First-principles data

- CuInS2 (copper indium sulfide) [No. 156], (11-20) slab, 3.9 Å thick film: PBE surface formation energy 0.2 J m⁻²
- ordered Hf0.75Zr0.25PI [No. 156]: MACE-MPA-0+D3(BJ) (machine-learned potential) G_VRH 13.73 GPa, Hill Young's modulus EH 35.61 GPa, C11 113.5 GPa, C12 36.17 GPa, C13 7.82 GPa, C33 21.81 GPa
- La2O2Se (lanthanum oxyselenide) [No. 164], (11-20) slab, 8.1 Å thick film: HSE06@PBE computed direct band gap 3.493 eV
- Ba3B6SnGeO16 [No. 1]: MACE-MPA-0 (machine-learned potential) cell volume per atom 13 Å³ per atom
- YFe2Si2 [I4/mmm], (100) surface, 9.8 Å film: PBEsol (remark: doubtful) N(E) within ~0.2 eV of EF 1.127 states/eV per atom
- Fe2CoNi [No. 123]: PET-OMat-S (machine-learned potential) C11 167.5 GPa, C12 190.1 GPa, C13 134.5 GPa, C33 232.0 GPa, C44 98.42 GPa
- AuGa [Pnma]: PBEsol+D3 (remark: doubtful: it includes the strain energy of another functional's geometry) ΔHf -0.3 eV atom⁻¹
- Ti3VO8 [No. 65], neutral Ti vacancy (site 1 of 2), 24-atom simulation cell: PBEsol cell spin magnetic moment 1.146 μ_B, maximum local spin moment 0.213 μ_B
- CuAlNCl (11-20) surface [No. 156], 8.1 Å thick film: PBE ionisation energy 5.2 eV
- BiInSe3 [No. 160], free-standing 2D crystal, 2-layer stack: PBE+D3(BJ) computed bandgap 0.8 eV; vs expt.: BiInSe3 (alloy, R-3m): band gap = 0.85 eV (film, optical)
- ordered Mg0.5Zn0.5Se, (11-20) slab, thickness ≈ 10 Å, O substituted for the outermost Se: HSE06@PBE computed direct band gap 2.768 eV
- TaMoC2 (11-20) surface [No. 187], 7.4 Å thick film: PET-MAD-S 1.6 (machine-learned potential) surface formation energy 3.3 J m⁻²
- Gd3Sc4InO12 [No. 156]: MACE-MPA-0 (machine-learned potential) ΔHf -3.3 eV atom⁻¹
- AlNbO4 (aluminum niobate) [No. 30], (0 1 0) slab, 9.2 Å thick film: HSEsol computed bandgap 4.3 eV
- ordered PtSe0.25S1.75 [No. 156], free-standing 2D crystal, layer count 1: HSE06 computed bandgap 2.5 eV
- ordered Hf0.5Zr0.5N [No. 187], C dopant on a N site, doped with 5.56% carbon: vdW-DF-C09 N(E) within ~0.4 eV of EF 0.255 states/eV per atom
- In5NP3As [No. 44]: PET-OMat-S (machine-learned potential) G_VRH 32.26 GPa, Hill Young's modulus EH 82.62 GPa, VRH Poisson's ratio 0.281, Vickers hardness HV from an empirical formula 4.871 GPa, longitudinal sound speed in the polycrystalline material 4.551 km s⁻¹, isotropic aggregate VS 2.512 km s⁻¹
- ScCrC2 [No. 194], N dopant on a C site, 1 of 16 replaced: PBEsol N(E) within ~0.4 eV of EF 0.490 states/eV per atom
- cobalt triphosphide skutterudite, neutral P antisite on the Co site, 32-atom simulation cell: LAK (remark: doubtful) N(E) within ~0.4 eV of EF 0.223 states/eV per atom
- rock-salt barium oxide (1 1 0) surface, 9.9 Å thick film: WC (remark: doubtful: it includes the strain energy of another functional's geometry) surface formation energy 0.9 J m⁻²
- Ga2AlP2As (11-20) surface [No. 156], 5.9 Å thick film: PBEsol surface formation energy 0.9 J m⁻²
- D03 Fe3Ni (1 1 0) surface, 7.9 Å thick film: LDA N(E) within ~0.2 eV of EF 1.127 states/eV per atom, spin polarization around the Fermi energy -55.75 %, maximum local spin moment 2.824 μ_B
- θ-Al2Cu (1 0 0) surface [No. 140], 9.1 Å thick film: r²SCAN electron work function 4.2 eV
- MgAu2Al (10-10) surface [No. 194], 11.5 Å thick film: PBE mean nearest-neighbour distance 2.656 Å, film thickness t from the outermost nuclear positions 9.981 Å, shortest interatomic distance 2.555 Å